{"compound": "fcc Co", "experiment": "volume = 11.13 Å³/atom (diffraction)", "method": "SevenNet-0 (machine-learned potential)", "mean atomic volume [Å³/atom]": 10.9}
{"compound": "Ga₂In₄P₃Sb₃", "space_group": "Pmm2", "method": "GGA-PBEsol", "K_0 [GPa]": 56}
{"compound": "MoWS₃Se", "space_group": "Pm", "system": "sheet, 1 layer", "method": "PBE+D3(BJ)", "theoretical minimum direct band gap [eV]": 1.779}
{"compound": "Rh", "space_group": "Fm3̄m", "system": "(001) slab, 5.7 Å film", "experiment": "Rh (fcc, Fm-3m): work function = 4.8 eV (photoelectric)", "method": "GGA-PBE", "work function [eV]": 4.94}
{"compound": "Sb6SeTe8", "space_group": "P1", "system": "neutral Te vacancy (site 2 of 8), 30-atom cell, from the pure elements", "method": "PBE+D3(BJ)", "remark": "doubtful: it includes the strain energy of another functional's geometry", "ΔE_f [eV]": 1.97}
{"compound": "WTe₂", "space_group": "Pmn2₁", "system": "sheet, 1 layer", "method": "PBE+D3(BJ)", "cleaving energy [J/m²]": 0.57}
{"compound": "Zn₄LaNaP₄", "space_group": "P2/m", "method": "PET-MAD-S 1.6 (machine-learned potential)", "mean atomic volume [Å³/atom]": 19.6}
{"compound": "CdSnAs2", "space_group": "R-3m", "system": "(11-20) surface, 6.0 Å film", "method": "PET-MAD-S 1.6 (machine-learned potential)", "surface formation energy [J/m²]": 0.61}
{"compound": "FeNi", "space_group": "P6̄m2", "system": "(112̄0) slab, 8.6 Å film", "method": "DFT-LDA", "remark": "doubtful", "spin polarization near E_F [%]": -55.56}
{"compound": "WMoSe4", "space_group": "P-3m1", "system": "neutral Se-on-W antisite, 36-atom cell, from the pure elements", "method": "PET-OMAD-S+D3(BJ) (machine-learned potential)", "ΔE_f [eV]": 4.33}
{"compound": "2H-MoS2", "space_group": "P63/mmc", "system": "Bi substituting for Mo, 1 in 8", "method": "GGA-PBEsol", "remark": "doubtful", "M_tot per cell [Bohr magnetons]": 0.000, "largest single-site spin moment (m_max) [Bohr magnetons]": 0.000}
{"compound": "ZnMg₂S₃", "space_group": "P3̄m1", "system": "(112̄0) slab, 5.4 Å film", "method": "GGA-PBEsol", "mean distance to the closest neighbouring atom [Å]": 2.466, "slab thickness between the outermost nuclei [Å]": 3.754, "minimum nearest-neighbour distance [Å]": 2.423}
{"compound": "Ge3Si3N8", "space_group": "C2", "system": "neutral Si vacancy (site 1 of 2), 28-atom cell", "method": "GGA-PBEsol", "average outward displacement of the defect's nearest neighbors [Å]": 0.076, "maximum displacement of a host atom from its unrelaxed position [Å]": 0.187}
{"compound": "Ge₄SSeTe₂", "space_group": "Pm", "system": "Bi at the Se position (Bi_Se), 1 in 4", "method": "r²SCAN", "remark": "doubtful: it includes the strain energy of another functional's geometry", "substitution energy E_sub [eV]": 1.21}
{"compound": "Ge₂Bi₂InGaSe₈", "system": "sheet", "method": "GGA-PBE", "remark": "doubtful", "ionisation energy [eV]": 5.38}
{"compound": "TaTi", "space_group": "Cmmm", "system": "(010) slab, 9.3 Å film", "method": "vdW-DF-cx", "DOS within ~0.2 eV of E_F [states/eV per atom]": 1.918}
{"compound": "γ-Y₂Si₂O₇", "space_group": "P2₁/c", "system": "(010) slab, 10.8 Å film", "method": "GGA-PBEsol", "electron affinity χ [eV]": 2.31}
{"compound": "HfGeO₄", "space_group": "Cmmm", "system": "neutral missing Ge atom (v_Ge), 48-atom cell", "method": "GGA-PBE", "remark": "doubtful: the moment doesn't fit the electron count, so bands are partly filled on this k-mesh", "M_tot per cell [Bohr magnetons]": 3.035, "largest single-site spin moment (m_max) [Bohr magnetons]": 0.409}
{"compound": "L12 LaPd3", "space_group": "Pm-3m", "system": "(111) surface, 4.8 Å film", "method": "r²SCAN", "remark": "doubtful: it includes the strain energy of another functional's geometry", "surface formation energy [J/m²]": 1.11}
{"compound": "Ca4P2O", "space_group": "I4/mmm", "system": "(100) surface, 4.5 Å film", "method": "PBEsol0", "electron affinity χ [eV]": 1.45}
{"compound": "Ti₃Sr₂BaO₉", "space_group": "P3̄m1", "method": "MACE-MPA-0 (machine-learned potential)", "mean atomic volume [Å³/atom]": 12.6}
{"compound": "Sc2BiAlO6", "space_group": "R3", "system": "neutral Sc vacancy (site 1 of 2), 40-atom cell", "method": "GGA-PBE", "average outward displacement of the defect's nearest neighbors [Å]": 0.183, "maximum displacement of a host atom from its unrelaxed position [Å]": 0.593}
{"compound": "CrPAs", "space_group": "C2/m", "method": "SevenNet-0 (machine-learned potential)", "remark": "doubtful: it relaxed to a cell whose proportions differ from the given one's by over 8%", "lowest ω_opt(Γ) (< 0 if imaginary) [cm-1]": 47.81}
{"compound": "Ga₃N₂As", "space_group": "I4̄m2", "system": "(100) slab, 5.3 Å film", "method": "PBE+D3", "work function [eV]": 4.17}
{"compound": "GeSb", "space_group": "Fm-3m", "system": "(001) surface, 8.6 Å film", "method": "PET-OMat-S (machine-learned potential)", "surface formation energy [J/m²]": 0.29}
{"compound": "Ir₃V", "space_group": "I4/mmm", "system": "(100) slab, 5.7 Å film", "method": "optB88-vdW", "remark": "doubtful: it includes the strain energy of another functional's geometry", "surface formation energy [J/m²]": 3.59}
{"compound": "AlInNSb", "space_group": "P3m1", "system": "(112̄0) slab, 3.9 Å film", "method": "r²SCAN+SOC", "electron affinity χ [eV]": 3.56}
{"compound": "BaSbCl", "space_group": "Cc", "system": "(010) slab, 5.3 Å film", "method": "SCAN", "remark": "doubtful: the cells may differ in a second way, such as a distortion that only some of them made, so their differences needn't come from the stated change", "work function [eV]": 3.56}
{"compound": "ordered Mg₀.₂₅Zn₀.₇₅O", "space_group": "R3m", "system": "(112̄0) slab, 6.5 Å film", "method": "GGA-PBEsol", "ionisation energy [eV]": 5.79}
{"compound": "HfSSe", "space_group": "P2₁/m", "method": "PBE+D3(BJ)", "mean spacing of neighbouring layers [Å]": 5.971}
{"compound": "Cr2TiS4", "space_group": "C2/m", "method": "HSE", "theoretical electronic band gap [eV]": 0.00}
{"compound": "In2Sb2Se3Te3", "space_group": "Cm", "system": "sheet, 1 layer", "method": "PBE+D3(BJ)", "ΔH_f [eV per atom]": -0.19}